First-principles data

3R-InCuO2, (10-10) plane strained biaxially by -1% by PBEsol (remark: doubtful) => directionally averaged hole effective mass (harmonic mean) 2.682 m0
NaLi2Sc3N3Cl3 (Cm), +2.4% biaxial strain in the (010) plane by PBEsol (remark: doubtful) => directionally averaged hole effective mass (harmonic mean) 4.034 m0
Al3Ga5Se6S2 (P3m1), (0001) plane strained biaxially by +2% by PBE+D3(BJ) => directionally averaged hole effective mass (harmonic mean) 0.285 m0, strain energy 6.179 meV/atom, ⟨σ_∥⟩ (tension positive) 2.169 GPa
BiTlSe2 (R-3m) by r2SCAN => directionally averaged hole effective mass (harmonic mean) 0.170 m0, melting point 988.9 K; vs experiment: melting point 995 K (Tl2Se-Bi2Se3 phase diagram)